Simulation summary

| crystal | space group | system | theory | remark | result | experiment |
|---|---|---|---|---|---|---|
| Co₅Cu | No. 187 | - | HISS | - | net magnetization 1.52 μB per atom | - |
| SC16 GaAs | No. 205 | biaxially strained by +0.8% in the (001) plane | HSE06 | - | volume per atom 21.4 Å^3/atom | unstrained GaAs (F-43m): volume = 22.59 Å³/atom (diffraction) |
| SbFeO₃ | No. 161 | - | GAM | not the ground state; doubtful | net magnetization 1.00 μB per atom | - |
| CrSe₂ | - | 2D sheet | LDA | not the ground state | net magnetization 0.64 μB per atom | - |